DFT results

According to HSE06@PBE, diamond cubic silicon (Fd-3m) has a calculated E_gap of 1.2 eV. As measured, it has a band gap of 1.1 eV (diamond cubic).